Simulation summary

According to MACE-MPA-0 (machine-learned potential), Ca₂CdZnO₄ in Cm has a volume per atom of 15.8 Å^3/atom.
According to LDA, Sr2SnZrO6 in P4/mmm has a volume per atom of 13.5 Å^3/atom.
According to MACE-MPA-0 (machine-learned potential), HfZr₂Nb₂N₅ in R3m (uniaxial [0001] strain of +1%) has a volume per atom of 11.6 Å^3/atom.
At the PBEsol level, AlGaAs₂ in P4̄m2 shows a volume per atom of 22.8 Å^3/atom.
According to r2SCAN, WGeTi in C2/m has a volume per atom of 16.2 Å^3/atom.
According to LAK, LiBi in P4/mmm has a volume per atom of 25.6 Å^3/atom.
At the PBE+D3(BJ) level, Al₅As₄Sb in I4̄m2 (+1% equibiaxial strain in (001)) shows a volume per atom of 24.3 Å^3/atom.
According to PET-MAD-S 1.6 (machine-learned potential), hcp magnesium in P6₃/mmc (0.5 GPa) has a volume per atom of 22.5 Å^3/atom. Experimentally, Mg (P63/mmc) at ambient pressure has a volume of 23.79 Å³/atom (diffraction).